Computed values

| crystal | symmetry | system | functional | remark | top optical phonon [cm-1] | observed |
|---|---|---|---|---|---|---|
| cubic ordered BaTe₀.₂₅Se₀.₇₅ | Pm3̄m, #221 | - | MACE-MPA-0 (machine-learned potential) | without LO-TO splitting | 122 | - |
| Sc2AlN3 | P-3m1 | +2% uniaxial strain along [1-100] | DFT (PBEsol) | without LO-TO splitting | 691 | - |
| anti-Ruddlesden-Popper Ca₄Sb₂O | I4/mmm, #139 | - | DFT (PBE) | without LO-TO splitting | 325 | - |
| wurtzite AlN | P6₃mc, #186 | - | revPBE | without LO-TO splitting | 703 | AlN (F-43m): highest zone-centre phonon = 646 cm⁻¹ (film, infrared spectroscopic ellipsometry) |
| trigonal Pb₂In₂Se₅ (lead indium selenide) | P3̄m1, #164 | on the lattice of Pb2Bi2Se5 | DFT (LDA) | without LO-TO splitting | 178 | - |
| monoclinic ScInO₃ (scandium indium oxide) | Cm, #8 | - | DFT (r2SCAN) | without LO-TO splitting | 667 | - |
| hexagonal RbGe₂AsBr₂ | P6̄m2, #187 | - | DFT (r2SCAN) | without LO-TO splitting | 200 | - |
| orthorhombic ordered In₀.₈Ga₀.₂N | Imm2, #44 | - | PET-OMAD-S (machine-learned potential) | without LO-TO splitting | 610 | - |
| trigonal VSiC₂ | P3m1, #156 | - | SevenNet-0 (machine-learned potential) | without LO-TO splitting | 752 | - |
| GeSSe | - | freestanding sheet, -2.4% uniaxial strain in its plane, at right angles to a shortest lattice vector | DFT (LDA) | without LO-TO splitting | 369 | - |
| monoclinic ordered Mg₀.₅Cd₀.₅CoO₂ | Pm, #6 | - | MACE-MPA-0 (machine-learned potential) | without LO-TO splitting | 524 | - |
| cubic RbAgSe (rubidium silver selenide) | F4̄3m, #216 | - | SevenNet-l3i5 (machine-learned potential) | without LO-TO splitting | 135 | - |
| GeSe | - | freestanding sheet, -1% biaxial strain in its plane | DFT (LDA) | without LO-TO splitting | 234 | - |
| GeTe | - | freestanding sheet | DFT (PBE) | without LO-TO splitting | 190 | - |
| Bi₂S₃ (bismuth sulfide) | - | freestanding sheet | SevenNet-0 (machine-learned potential) | without LO-TO splitting | 245 | - |
| trigonal ordered In₀.₅Ga₀.₅Sb | P3m1, #156 | - | PBE+D3(BJ) | without LO-TO splitting | 222 | - |
| SrMgS2 | R-3m | - | MACE-MPA-0 (machine-learned potential) | without LO-TO splitting | 270 | - |
| tetragonal ordered Sn₀.₅Ge₀.₅O₂ | I4₁md, #109 | +3% biaxial strain in the (001) plane | DFT (PBEsol) | without LO-TO splitting | 745 | - |
| orthorhombic HfW₂NbC₄ (hafnium tungsten niobium carbide) | Pmm2, #25 | - | MACE-MPA-0 (machine-learned potential) | without LO-TO splitting | 615 | - |
| rhombohedral ScGa₃O₆ (scandium gallium oxide) | R3, #146 | - | SevenNet-l3i5 (machine-learned potential) | without LO-TO splitting | 635 | - |
| rhombohedral SrBaPI | R3m, #160 | - | DFT (PBEsol) | without LO-TO splitting | 216 | - |
| tetragonal YCoGe₅ (yttrium cobalt germanide) | P4/mmm, #123 | - | PET-OMat-S (machine-learned potential) | without LO-TO splitting | 220 | - |
| rhombohedral B₂NP | R3m, #160 | -0.8% biaxial strain in the (11-20) plane | PET-MAD-S 1.6 (machine-learned potential) | without LO-TO splitting | 1029 | - |
| CaCdPF | P4/nmm | - | PET-MAD-S 1.6 (machine-learned potential) | without LO-TO splitting | 338 | - |
| Rb2La2Sb2O | Imm2 | - | MACE-MPA-0 (machine-learned potential) | without LO-TO splitting | 386 | - |
| VWN2 | P-3m1 | on the lattice of CrWN2 | DFT (PBEsol) | without LO-TO splitting | 677 | - |
| ZnTe | P63mc | - | Stillinger-Weber (force field) | without LO-TO splitting | 280 | ZnTe (zinc blende, F-43m): highest zone-centre phonon = 177 cm⁻¹ (single crystal, 300 K, off-resonance Raman) |
| hexagonal ordered W₀.₅Mo₀.₅S₂ | P6̄m2, #187 | - | optB88-vdW | without LO-TO splitting | 452 | - |
| cubic NiMo intermetallic | Pm3̄m, #221 | on the lattice of NiFe | EAM (force field) | without LO-TO splitting | 308 | - |
| LaLuAl2O6 | Fm-3m | - | SevenNet-l3i5 (machine-learned potential) | without LO-TO splitting | 793 | - |
| Ba4HfZrNb2O12 | P4/mmm | - | SevenNet-0 (machine-learned potential) | without LO-TO splitting | 734 | - |
| wurtzite AlP | P6₃mc, #186 | - | DFT (PBEsol) | without LO-TO splitting | 433 | - |